Simulation summary

cubic Sn [#225], +1.2% uniaxial strain along [111] / DFT-LDA (remark: doubtful: the k-mesh, or the interpolation on it, may be too coarse) / volume 25.9 Å³/atom [lab value: unstrained Sn (I41/amd): volume 27.06 Å³/atom (298 K, diffraction)]
MgSnP2 [Ima2] / LAK (remark: doubtful: it includes the strain energy of another functional's geometry) / formation energy 0.03 eV/atom
VMoO5, sheet, -2% uniaxial strain in its plane, at right angles to a shortest lattice vector / GGA-PBEsol / work function 5.52 eV
hexagonal Sn2Au3Ag3 [#187] / r²SCAN+rVV10 (remark: doubtful: it includes the strain energy of another functional's geometry) / formation energy -0.02 eV/atom
cubic NiRuMnGe [#216] / MACE-MPA-0 (machine-learned potential) / formation energy -0.19 eV/atom
zincochromite (Cr2ZnO4), -2.4% biaxial strain in the (001) plane / LDA+U (remark: not the ground state; doubtful: it includes the strain energy of another functional's geometry) / energy relative to the unstrained cell 8.114 meV/atom
ilmenite CdSnO3 [R-3], -0.5% biaxial strain in the (0001) plane / PBEsol+D3 / volume 13.0 Å³/atom
Ag8SnSe6 [Pmn21], +3% biaxial strain in the (001) plane / PET-MAD-S 1.6 (machine-learned potential) / volume 23.8 Å³/atom [lab value: unstrained Ag8SnSe6 (Pmn21): volume 22.80 Å³/atom (diffraction)]